Computed values

SrMgZnF6 (P312), +0.5% biaxial strain in the (0001) plane by HSE06 → calculated smallest direct gap 7.798 eV, energy relative to the unstrained cell 0.133 meV/atom, mean in-plane stress, positive in tension 0.558 GPa
orthorhombic ordered VS0.5Se1.5 (Pmn21) by HSE06 → largest spin moment on one atom 1.446 μB
triclinic C14H14Cl2N2OZn (P-1), pressurized to 3 GPa by r2SCAN+D3(BJ) → lattice constant a 6.901 Å, lattice constant b 8.720 Å, lattice constant c 10.37 Å, density 1.965 g/cm³, mean distance to the nearest neighbour 1.229 Å, shortest distance from O to its first shell of neighbours 1.324 Å [observed: C14H14Cl2N2OZn (P-1): a = 7.981, b = 16.462, c = 19.508 Å (single crystal, 293 K, single-crystal X-ray diffraction, on the paper's own axes)]
trigonal AlInPSb (P3m1) by r²SCAN → volume 27.5 Å³ per atom
Ca2Ir4ZnSi3 (P-4m2), on the lattice of Ca2Ir4ZnGe3 by TM → calculated band gap 0.00 eV
KLiAuAs (R3m), on the lattice of KLiTlAs by SCAN → density of states within about 0.2 eV of the Fermi level 0.155 states/eV per atom, mean Fermi velocity 4.635 10⁵ m/s
Ag4CdHgSn2S4Se4 (P1), at 1 GPa by HSE06 → lattice constant a 7.337 Å, lattice constant b 7.369 Å, lattice constant c 8.268 Å, density 5.699 g/cm³, mean distance to the nearest neighbour 2.492 Å, shortest distance from Sn to its first shell of neighbours 2.411 Å
rhombohedral ordered ScSb0.5As0.5 (R-3m) by MACE-MPA-0 (machine-learned potential) (remark: without LO-TO splitting) → top optical phonon 241 cm⁻¹
wurtzite-stannite Cu2MgSiS4, ε_biax = +0.5% in the (001) plane by PBEsol → hole mass (harmonic mean over directions) 0.748 m_e, energy relative to the unstrained cell 0.351 meV/atom, mean in-plane stress, positive in tension 0.713 GPa
In2Al2PAs3 (Cmmm) by PET-OMat-S (machine-learned potential) → volume 20.7 Å³ per atom
monoclinic ZrCu2Sr2Se5 (C2/m), -1.5% [010] uniaxial strain by r²SCAN → longest distance from Cu to its first shell of neighbours 2.455 Å, mean transverse strain 0.390 %
orthorhombic carbon dioxide (Pnma) by RPA@r2SCAN → energy of formation -1.37 eV per atom
W5Al2C3 (R-3m), at 10 GPa by PBEsol → density of states within about 0.2 eV of the Fermi level 0.602 states/eV per atom
tetragonal PdMn (P4/mmm), +3% biaxial strain in (001), no Poisson relaxation by LDA (remark: not the ground state) → net moment 2.14 μB per atom
Au5Zn4Pb (P4/mmm) by r²SCAN → volume 17.3 Å³ per atom
tetragonal MoRb2OCl5 (I4mm), ε_biax = +2% in the (110) plane by PBEsol (remark: doubtful) → hole mass (harmonic mean over directions) 2.144 m_e
triclinic Cs2H2SSe (P-1), P-1 atomic arrangement with 100% mixed pairs by r²SCAN → volume 32.4 Å³ per atom
La4Ni6Au2SiGe7 (I-42m), +2% biaxial strain in the (001) plane, other dimensions held by r²SCAN → density of states within about 0.4 eV of the Fermi level 0.551 states/eV per atom, energy relative to the unstrained cell 10.86 meV/atom, mean in-plane stress, positive in tension 4.653 GPa
tetragonal Au5Ru4 (I4/mmm) by r²SCAN → elastic constant C33 312.1 GPa, elastic constant C44 94.28 GPa, Poisson's ratio (Hill average) 0.349, longitudinal speed of sound in a polycrystal 4.231 km/s, transverse speed of sound in a polycrystal 2.036 km/s, elastic Debye temperature 271.6 K
monoclinic HgAg2GeSe3Te (Cm) by r²SCAN → lattice constant a 8.627 Å, lattice constant b 8.459 Å, lattice constant c 7.414 Å, density 6.361 g/cm³, mean distance to the nearest neighbour 2.521 Å, β of the conventional cell 124.6 °
monoclinic C6H4Br2S (P21/c), pressurized to 1 GPa by SG4 → calculated band gap 2.60 eV
tetragonal HgPdLa2Sb2O2 (P-4m2) by MACE-MPA-0 (machine-learned potential) → volume 21.8 Å³ per atom
SrSnTi2O6 (R3) by MACE-MPA-0 (machine-learned potential) (remark: doubtful: it relaxed to a cell whose proportions differ from the given one's by over 8%) → elastic constant C44 9.71 GPa, Poisson's ratio (Hill average) 0.326, longitudinal speed of sound in a polycrystal 4.532 km/s, transverse speed of sound in a polycrystal 2.302 km/s, elastic Debye temperature 307.1 K
InSb (R3m), on the lattice of BiSb by PBEsol → calculated band gap 0.00 eV [observed: unstrained InSb (sphalerite, F-43m): band gap 0.17 eV (300 K, direct)]